First-principles data

According to DFT-r2SCAN, Al_As in ThCr2Si2-type BaRh2As2 [I4/mmm] (1 in 10) has a lattice parameter along the a axis of 4.079 Å, a c of 12.92 Å, an average bond length at the dopant site (4 nearest neighbors) of 2.431 Å and a change in average atomic volume of 0.446 %.
At the DFT-PBEsol level, WMoN2 [P3m1] shows a lattice parameter along the a axis of 2.832 Å and a c of 11.40 Å.
According to DFT-PBEsol, Ti_W (site 1 of 2) in ordered W0.8Mo0.2Si2 [Fmmm] (1 in 12) has a lattice parameter along the a axis of 4.524 Å, a cell length b of 7.836 Å, a c of 22.61 Å, an average bond length at the dopant site (10 nearest neighbors) of 2.598 Å and a change in average atomic volume of 0.146 %.
At the DFT-PBE level, In3 Ni2 [P-3m1] shows a lattice parameter along the a axis of 4.433 Å, a c of 5.371 Å, a ρ_calc of 8.391 g/cc, a mean NN distance of 2.661 Å and a min. internuclear distance of 2.659 Å. Experimentally, it has a = 4.39, c = 5.3 Å (δ', D5_13).
At the DFT-r2SCAN level, Si_As in luzonite-type In0.25Ga0.75As (6.25% Si) shows a lattice parameter along the a axis of 5.775 Å, an average bond length at the dopant site (4 nearest neighbors) of 2.433 Å and a change in average atomic volume of -0.218 %.
According to PBE+D3(BJ), Cl substituting for S (site 5 of 5) in VSn4S5Se5 [Cm] (20% Cl) has a lattice parameter along the a axis of 22.81 Å, a cell length b of 3.712 Å, a c of 8.754 Å, an average bond length at the dopant site (3 nearest neighbors) of 2.681 Å and a change in average atomic volume of 2.618 %.
According to DFT-PBEsol, Te_Se in chalcopyrite CuGaSe2 [I-42d] (1 in 20) has a lattice parameter along the a axis of 5.588 Å, a c of 11.12 Å, an average bond length at the dopant site (4 nearest neighbors) of 2.551 Å and a change in average atomic volume of 1.133 %.
At the DFT-PBEsol level, β-Ge3N4 shows a lattice parameter along the a axis of 8.050 Å and a c of 3.082 Å. When it is measured, a = 8.038, c = 3.074 Å (powder).
At the DFT-PBE level, Nb1 O4 Sc1 [P21] shows a lattice parameter along the a axis of 3.698 Å, a cell length b of 5.249 Å and a c of 8.284 Å.
At the PBE+D3(BJ) level, Cl substituting for S (next to 3 Mo) in TaMoS4 [P-6m2] (6.25% Cl) shows a lattice parameter along the a axis of 3.228 Å, a c of 11.89 Å, an average bond length at the dopant site (3 nearest neighbors) of 2.480 Å and a change in average atomic volume of -0.852 %.
According to DFT-PBEsol, Hg substituting for Ga in AlCu2GaO4 [P-3m1] (1 in 4) has a lattice parameter along the a axis of 2.973 Å, a c of 11.40 Å, an average bond length at the dopant site (6 nearest neighbors) of 2.206 Å and a change in average atomic volume of 4.597 %.
According to DFT-PBEsol, Ga_Sn (next to 2 Si and 2 Sn) in ordered Si0.5Sn0.5 [I-4m2] (16.7% Ga) has a lattice parameter along the a axis of 4.093 Å, a c of 18.37 Å, an average bond length at the dopant site (4 nearest neighbors) of 2.512 Å and a change in average atomic volume of -3.793 %.
According to DFT-PBE, a (110) thin film of Nb (about 12 Å thick) has a lattice parameter along the a axis of 3.308 Å, a cell length b of 4.678 Å, a mean NN distance of 2.795 Å and a z_max − z_min of the atomic positions of 9.131 Å.
According to DFT-PBEsol, Ge1 Mg2 P6 Si2 Zn1 [Cm] has a lattice parameter along the a axis of 6.668 Å, a cell length b of 11.56 Å, a c of 6.465 Å and a cell angle beta (conventional cell) of 90.15 degrees.
According to DFT (LDA), P_C (next to 3 Nb and 1 Si) in C2 Nb1 Si1 [P63mc] (1 in 16) has a lattice parameter along the a axis of 3.164 Å, a c of 11.24 Å, an average bond length at the dopant site (4 nearest neighbors) of 2.344 Å and a change in average atomic volume of 2.194 %.
At the DFT-PBEsol level, ordered Hg0.5Zn0.5S0.5Se0.5 [P3m1] shows a lattice parameter along the a axis of 4.038 Å, a c of 13.47 Å, a ρ_calc of 6.582 g/cc, a mean NN distance of 2.444 Å and a min. internuclear distance of 2.312 Å.
At the DFT-PBEsol level, Te substituting for Sb in TiCoSb [R3m] (under -2% of biaxial strain in the (111) plane (on the ordered crystal's own axes), 1 in 8) shows a lattice parameter along the a axis of 4.031 Å, a c of 10.27 Å, an average bond length at the dopant site (4 nearest neighbors) of 2.480 Å and a change in average atomic volume of 0.065 %.
At the DFT-r2SCAN level, B-Ta2O5 [C2/c] shows a lattice parameter along the a axis of 12.85 Å, a cell length b of 4.873 Å, a c of 5.542 Å and a cell angle beta (conventional cell) of 103.8 degrees. In experiments on it, a = 12.785, b = 4.854, c = 5.528 Å (X-ray powder diffraction, on the paper's own axes).
According to DFT-PBE, C3 Hf1 Nb1 Ta1 [P3m1] has a lattice parameter along the a axis of 3.207 Å and a c of 7.840 Å.
At the DFT-r2SCAN level, Cs2PbCdBr6 [P4/mmm] shows a lattice parameter along the a axis of 5.791 Å, a c of 11.35 Å, a ρ_calc of 4.646 g/cc, a mean NN distance of 3.036 Å and an average distance d_avg from Br to the 2 nearest atoms of 2.876 Å.
At the DFT-PBEsol level, Sb_Sn in ordered Sn0.125Ge0.875 [P3m1] (1 in 4) shows a lattice parameter along the a axis of 4.101 Å, a c of 13.43 Å, an average bond length at the dopant site (4 nearest neighbors) of 2.644 Å and a change in average atomic volume of 0.389 %.
At the DFT-PBEsol level, P_O (next to 2 Ir and 1 Ru) in Ir1 O4 Ru1 [Cmmm] (under -1.5% of biaxial strain in the (100) plane ({110} on the underlying tetragonal axes), 1 in 16) shows a lattice parameter along the a axis of 6.232 Å, a cell length b of 6.621 Å, a c of 3.087 Å, an average bond length at the dopant site (3 nearest neighbors) of 2.122 Å and a change in average atomic volume of 3.936 %.
According to DFT-r2SCAN, Cu1 Ga1 O8 W2 [P2] has a lattice parameter along the a axis of 4.610 Å, a cell length b of 5.649 Å, a c of 4.926 Å and a cell angle beta (conventional cell) of 90.60 degrees.
At the DFT-r2SCAN level, Mg2ZnO3 [P-3m1] shows a lattice parameter along the a axis of 2.989 Å and a c of 7.303 Å.
At the DFT-PBE level, SiGe [P1] shows a lattice parameter along the a axis of 3.969 Å, a cell length b of 6.878 Å and a c of 10.48 Å.
According to DFT-PBEsol, O_Cl in ordered CsCl0.5Br0.5 [P4/mmm] (1 in 8) has a lattice parameter along the a axis of 5.908 Å, a c of 4.171 Å, an average bond length at the dopant site (8 nearest neighbors) of 3.463 Å and a change in average atomic volume of 0.676 %.
At the DFT-PBEsol level, O2 Ti1 [P3121] shows a lattice parameter along the a axis of 5.712 Å, a c of 6.273 Å, a ρ_calc of 2.244 g/cc, a mean NN distance of 1.808 Å and a min. internuclear distance of 1.808 Å. Measurements on O2 Ti1 (tetragonal) find a density of 4.26 g/cm³ (colourless tetragonal form).
At the DFT-r2SCAN level, Au_Pt (6-fold site) in Hg1 Pt2 Se3 [P-3m1] (8.33% Au) shows a lattice parameter along the a axis of 7.474 Å, a c of 5.364 Å, an average bond length at the dopant site (6 nearest neighbors) of 2.688 Å and a change in average atomic volume of 0.475 %.
At the DFT-PBE level, F1 Ni1 V1 [R3m] shows a lattice parameter along the a axis of 2.620 Å, a c of 17.54 Å, a ρ_calc of 6.148 g/cc, a mean NN distance of 2.202 Å and a min. internuclear distance of 2.084 Å.
According to DFT-PBEsol, Ag1 Cu1 Ni4 Sn2 [P4/mmm] has a lattice parameter along the a axis of 4.161 Å, a c of 6.226 Å, a ρ_calc of 9.916 g/cc, a mean NN distance of 2.573 Å and an average distance d_avg from Sn to the 8 nearest atoms of 2.599 Å.
According to DFT-r2SCAN, B substituting for N (site 2 of 3) in Hf3CN2 [P2/m] (1 in 8) has a lattice parameter along the a axis of 5.606 Å, a cell length b of 3.239 Å, a c of 7.933 Å, an average bond length at the dopant site (6 nearest neighbors) of 2.289 Å and a change in average atomic volume of 1.675 %.
According to DFT-PBEsol, As_Si in Ca1 Si1 Sr1 [Pnma] (25% As) has a lattice parameter along the a axis of 7.947 Å, a cell length b of 4.859 Å, a c of 9.046 Å, an average bond length at the dopant site (9 nearest neighbors) of 3.267 Å and a change in average atomic volume of -0.705 %.